formula; space group; case; observed; method; remark; result
LuTaO4 (lutetium orthotantalate); P-4m2; -; -; DFT (PBE); without LO-TO splitting; top zone-centre optical mode 647 1/cm
CrSr2N3; P-1; at p = 3 GPa; -; DFT (r2SCAN); -; calculated direct gap Eg,dir 0.978 eV
Mg2CdWTe6; Pmmn; -; -; PET-OMAD-S (machine-learned potential); -; E_f -0.09 eV per atom
ordered Hf0.5Zr0.5O2; P-4m2; lattice fixed to that of HfTiO4; -; DFT (PBE); -; calculated direct gap Eg,dir 4.624 eV
Mn2SrAs2; P-3m1; (0001)-plane biaxial strain: -2%; unstrained Mn2SrAs2 (trigonal CaAl2Si2-type, P-3m1): ordered moment 3.6 μB (for Mn, neutron diffraction); DFT (LDA); not the ground state; "near-Fermi-level density of states (DOS, window half-width ≈ 0.2 eV) 0.766 states/eV per atom; spin polarisation near the Fermi level 21.35 %; largest on-site spin moment 1.995 Bohr magnetons"
V2TiWO8; Pm; [010]–[001] shear strain: +1.8%; -; RPBE; -; "near-Fermi-level density of states (DOS, window half-width ≈ 0.4 eV) 0.370 states/eV per atom; spin polarisation near the Fermi level 75.05 %; largest on-site spin moment 1.552 Bohr magnetons"
WTiNa2O6; P4/mmm; -; -; DFT (PBEsol); -; E_f -2.42 eV per atom
HfSSe; P3m1; -; -; PBE+D3(BJ); -; "ρ 6.978 g/cc; average nearest-neighbour interatomic distance 2.584 Å; unit-cell parameter a 3.663 Å; unit cell dimension c 5.930 Å; average distance from the Hf site to its 6 nearest neighbors 2.606 Å"
cotunnite HfO2; Pnma; -0.75% biaxial strain in the (100) plane; unstrained HfO2 (monoclinic, P21/c): smallest direct gap 5.61 eV (powder, 300 K, diffuse reflectance); HSE06@PBE; -; calculated direct gap Eg,dir 5.074 eV
CrZrN2; P4/mmm; -; -; DFT (PBEsol); -; "longitudinal sound speed in the polycrystalline material 8.186 km/s; S-wave velocity of the polycrystalline material 4.794 km/s; θD from the mean sound velocity 722.1 K"
RbGaCuAs2; P-4m2; at 6 GPa; -; WC; -; calculated band-gap energy 0.00 eV
RuMo; P-6m2; (0001)-plane biaxial strain: +1.2%; -; DFT (PBEsol); -; volume per atom 14.5 A^3/atom